Calculated properties

crystal, symmetry, system, expt., theory, remark, result
TiCo6Ge6, P6/mmm, "(10-11) surface, 7.6 Å film", -, LDA, -, calculated band gap Eg 0.00 eV
ordered PdSn0.5Ge0.5 (100), "Pmn21, orthorhombic", 5.3 Å film, -, PBEsol, -, calculated band gap Eg 0.00 eV
Ba2SrZr2Nb2O12, R-3m, -, -, PBEsol, -, density 5.671 g/cm^3; mean nearest-neighbour distance 2.145 Å; lattice parameter a 5.788 Å; c-axis lattice parameter 27.93 Å; mean nearest-neighbour (NN) distance of strontium for a coordination number of 12 2.842 Å; mean nearest-neighbour (NN) distance of barium for a coordination number of 12 2.881 Å
SrHfO3, Pnma, -, "formation enthalpy = -1784 kJ/mol (298 K, Kubaschewski's thermochemical tables)", SevenNet-0 (machine-learned potential), -, formation energy per atom -3.43 eV atom⁻¹
PdNiGeSi, -, "film with its surfaces parallel to the (100) planes, about 8 Å thick (on the ordered crystal's own axes)", -, PBE, -, work function 4.58 eV
Mg7CdS4Te2Se2, Pm, -, -, PW91, -, harmonic average of the effective mass of holes over crystal directions 0.485 mₑ
ordered SbSn0.75Ge1.25, "P2, monoclinic", -, -, PET-OMAD-S (machine-learned potential), -, highest phonon frequency at q = 0 for the cell used in the calculation 150.3 1/cm
PbSiC2, R3m, "(11-20) surface, 3.4 Å film", -, PBEsol, -, E_vac − E_CBM 4.22 eV
tin disulfide (001), "Fd-3m, cubic", 10.5 Å film, "SnS2 (2H polytype, hexagonal layered, P-3m1): ionisation energy = 6.44 eV (single crystal, (001) face, 300 K, XPS valence band and secondary electron cut-off)", LDA, -, VBM depth below vacuum 6.15 eV
Sr2TiTaO6, P4/mmm, "Sn substituting for Ti, 1 in 4", -, r2SCAN, -, DOS near EF (about ±0.4 eV) 0.213 states/eV per atom
rutile vanadium dioxide, -, "substitutional tungsten impurity at the vanadium site (W_V), 1 in 8", -, PBE, -, "lattice parameter a 4.620 Å; c-axis lattice parameter 2.892 Å; ⟨dNN⟩ (dopant site, 6-fold coordination) 1.938 Å; change in cell volume per atom 3.089 %"
TaV2B6, "R-3m, rhombohedral", -, -, PET-MAD-S 1.6 (machine-learned potential), -, V/N 8.2 Å^3/atom
tin carbide, "Fm-3m, cubic", "substitutional lithium impurity at the tin site (LiSn), 1 in 16", -, PBE+D3, doubtful: it includes the strain energy of another functional's geometry, ΔE_sub -0.17 eV
Co2Cu3, "Immm, orthorhombic", -, -, PET-OMat-S (machine-learned potential), -, shear modulus (VRH average) 60.83 GPa; E_Hill 162.1 GPa
HfTi2N3, "P-3m1, trigonal", "substitutional chlorine impurity at the nitrogen site (ClN) (next to 6 Ti), 1 in 12", -, PBEsol, -, DOS near EF (about ±0.4 eV) 0.401 states/eV per atom
TiTaNbC3, "I4mm, tetragonal", "neutral titanium monovacancy (VTi), 30-atom cell", -, PBE, -, DOS near EF (about ±0.4 eV) 0.281 states/eV per atom
RuO2, P42/mnm, "P substituting for O, 1 in 16", -, PBEsol, -, ΔE_sub 3.50 eV
ordered Hf0.5Ti0.5Si2 (001), "C2/m, monoclinic", 19.2 Å film, -, PBEsol, -, DOS near EF (about ±0.2 eV) 0.283 states/eV per atom
GeBi2Te4, "R3m, rhombohedral", -, "GeBi2Te4 (trigonal, R-3m): density = 7.512 g/cm³ (X-ray density)", rev-vdW-DF2, -, lattice parameter a 4.354 Å; c-axis lattice parameter 41.66 Å; density 7.290 g/cm^3; mean nearest-neighbour distance 3.041 Å; average interlayer spacing 13.89 Å
ordered InP0.5Sb0.5, "P3m1, trigonal", "neutral antisite phosphorus on the indium sublattice (PIn) (next to 1 P and 3 Sb), 36-atom cell", -, r2SCAN, -, mean radial displacement of the defect's first coordination shell (positive outward) -0.069 Å; maximum atomic displacement in the host lattice 0.173 Å
beta-tin silicon (001), "I41/amd, tetragonal", 6.6 Å film, "Si (Fd-3m): surface energy = 1.24 J/m² (single crystal, solid-vapour)", PBEsol, -, specific surface energy 1.13 J/m²
Ni2MnGa, -, "film with its surfaces parallel to the (100) planes, about 8 Å thick ({110} on the underlying tetragonal axes), with Re for the outermost Mn", -, PBEsol, -, calculated band gap Eg 0.00 eV
ordered Sn0.5Ge0.5Sb2Te4, "P2/m, monoclinic", -, -, HSE06@PBE, "doubtful: the step to a band edge, which was taken from another method's bands, may not hold here", calculated direct band gap 0.448 eV
In3Al3AsP2Bi3, "Cm, monoclinic", -, -, PBE, -, mean nearest-neighbour (NN) distance of arsenic for a coordination number of 4 2.664 Å; mean nearest-neighbour (NN) distance of phosphorus for a coordination number of 4 2.581 Å